SevenNet-0 (machine-learned potential) run on monoclinic Cd2MgO3SZn in No. 6, -0.8% uniaxial strain along [010] (remark: without LO-TO splitting) finished: highest optical phonon frequency at Γ = 488 cm^-1
r2SCAN meta-GGA run on rhombohedral Cd3S3Te2Zn2 in No. 160 (remark: without LO-TO splitting) finished: highest optical phonon frequency at Γ = 315 cm^-1
DFT (PBEsol) run on YPd6Si in P4/mmm (remark: without LO-TO splitting) finished: highest optical phonon frequency at Γ = 234 cm^-1
PET-OMat-S (machine-learned potential) run on monoclinic AgAuGa4In2La2 in No. 5, +1.6% biaxial strain in the (001) plane (remark: without LO-TO splitting) finished: highest optical phonon frequency at Γ = 209 cm^-1
MEAM (force field) run on L12 MnNi3, -1.6% biaxial strain in the (001) plane (remark: without LO-TO splitting) finished: highest optical phonon frequency at Γ = 332 cm^-1
r2SCAN meta-GGA run on tetragonal AgInMnZn in No. 99 (remark: without LO-TO splitting) finished: highest optical phonon frequency at Γ = 194 cm^-1
SevenNet-0 (machine-learned potential) run on Mn5S4Se in Cm (remark: not the ground state; without LO-TO splitting) finished: highest optical phonon frequency at Γ = 282 cm^-1
DFT (PBEsol) run on tetragonal Ge2HfRu2 in No. 139 (remark: without LO-TO splitting) finished: highest optical phonon frequency at Γ = 326 cm^-1
HSE06 hybrid DFT run on cubic AgIn2 in No. 225 (remark: without LO-TO splitting) finished: highest optical phonon frequency at Γ = 124 cm^-1
r2SCAN meta-GGA run on SrMoO4 in Cmcm (remark: without LO-TO splitting) finished: highest optical phonon frequency at Γ = 919 cm^-1 [measured: SrMoO4 (I41/a): highest zone-centre phonon = 887 cm⁻¹ (powder, Raman)]
DFT (PBEsol) run on trigonal Cs2PSbSn2 in No. 156 (remark: without LO-TO splitting) finished: highest optical phonon frequency at Γ = 253 cm^-1
PET-OMAD-S (machine-learned potential) run on Cu2ZnGeTe3S in Cm, +2.4% uniaxial strain along [010] (remark: without LO-TO splitting) finished: highest optical phonon frequency at Γ = 303 cm^-1
HSE06 hybrid DFT run on monoclinic MgS6Sr5 in No. 12, -1.2% uniaxial strain along [010] (remark: without LO-TO splitting) finished: highest optical phonon frequency at Γ = 267 cm^-1
r2SCAN meta-GGA run on tetragonal Cu2O2Sr in No. 141, +1.6% uniaxial strain along [110], other dimensions held (remark: without LO-TO splitting) finished: highest optical phonon frequency at Γ = 601 cm^-1
HSE06 hybrid DFT run on triclinic rubidium tribromide (RbBr3) in No. 2, on the lattice of KBr3 (remark: without LO-TO splitting) finished: highest optical phonon frequency at Γ = 171 cm^-1
HSE06 hybrid DFT run on orthorhombic CaCuLaNi in No. 38, -4.5% uniaxial strain along [001] (remark: without LO-TO splitting) finished: highest optical phonon frequency at Γ = 181 cm^-1